Computed values

MgCdZn2Te4 in I-42m
functional: HSEsol
atomic volume: 30.6 Å3/atom

Mo3N3H in P321
functional: DFT-r2SCAN
atomic volume: 9.6 Å3/atom

tetragonal BiTa2Ti in P4/nmm
functional: DFT-r2SCAN
atomic volume: 21.3 Å3/atom

tetragonal TiZr4Ba10S20 in I4/m
functional: vdW-DF3-opt2
atomic volume: 26.9 Å3/atom

monoclinic Zr5Y2O12S in P21/m
functional: r2SCAN+rVV10
atomic volume: 12.4 Å3/atom

monoclinic Ga2Si2O7 in P21/c
functional: DFT-r2SCAN
atomic volume: 10.6 Å3/atom

orthorhombic Ga2Rh3Li in Cmmm
functional: DFT-r2SCAN
atomic volume: 13.1 Å3/atom

rhombohedral Al2Sc2C3 in R-3m
functional: DFT-HSE06
atomic volume: 12.0 Å3/atom

tetragonal InAgGeS4 in I-4
functional: DFT-r2SCAN
atomic volume: 24.8 Å3/atom

trigonal CaAs2O6 in P-31m
functional: r2SCAN+rVV10
atomic volume: 11.4 Å3/atom

monoclinic HfY8N8F2 in C2/m
functional: r2SCAN+rVV10
atomic volume: 14.0 Å3/atom

tetragonal Ag9Ru10Zr5Sc10Si in I4
functional: DFT-r2SCAN
atomic volume: 17.5 Å3/atom

YBiSn2O7 in Imma
functional: r2SCANh
atomic volume: 13.1 Å3/atom

monoclinic Zn3HgGe4I16 in Pm
functional: DFT-r2SCAN
atomic volume: 40.8 Å3/atom

rhombohedral AgCuPt2Sr5Sb4Cl2 in R3m
functional: r2SCAN+rVV10
atomic volume: 27.1 Å3/atom

tetragonal Ni2CaSi2 in I4/mmm
functional: DFT-r2SCAN
atomic volume: 15.1 Å3/atom

trigonal La11Ba in P-3m1
functional: DFT-PBEsol
atomic volume: 35.0 Å3/atom

monoclinic Sr3P2H4 in C2/m
functional: r2SCAN+rVV10
atomic volume: 19.4 Å3/atom

tetragonal InS (indium monosulfide) in I4/mmm
functional: DFT-r2SCAN
atomic volume: 22.3 Å3/atom
lab value: InS (Pnnm): volume 23.29 Å³/atom (diffraction)

monoclinic Cu2NiMg2Si in C2/m
functional: DFT-HSE06
atomic volume: 13.9 Å3/atom

LaAuN2 in C2/m, no spin
functional: DFT-r2SCAN
atomic volume: 17.3 Å3/atom

tetragonal AlInBa2O5 in P4/ncc
functional: DFT-HSE06
atomic volume: 17.2 Å3/atom
lab value: AlInBa2O5 (P63/mmc): volume 15.78 Å³/atom (diffraction)

monoclinic V3Mn2Li4Sb3O16 in Cm
functional: r2SCAN+U
atomic volume: 11.3 Å3/atom

orthorhombic VBiCa2O6 in Cmc21
functional: HSEsol
atomic volume: 14.3 Å3/atom

trigonal AuAgPt4 in P3m1
functional: DFT-r2SCAN
atomic volume: 15.9 Å3/atom

hexagonal Co3Sc2Si in P63/mmc
functional: DFT-r2SCAN
atomic volume: 13.8 Å3/atom
lab value: volume 13.96 Å³/atom (diffraction)

orthorhombic Cu2SeS in Pna21
functional: DFT-r2SCAN
atomic volume: 18.6 Å3/atom

hexagonal ZrSc2N in P63/mmc
functional: DFT-r2SCAN
atomic volume: 17.8 Å3/atom

Ca7SnNb8F48 in Cm
functional: r2SCANh
atomic volume: 18.6 Å3/atom

triclinic MoWO6 in P-1
functional: DFT-r2SCAN
atomic volume: 13.4 Å3/atom

hexagonal Ti2HfN3 in P63/mmc
functional: DFT-r2SCAN
atomic volume: 10.2 Å3/atom

MgHf(BO3)2 in R-3
functional: r2SCANh
atomic volume: 9.7 Å3/atom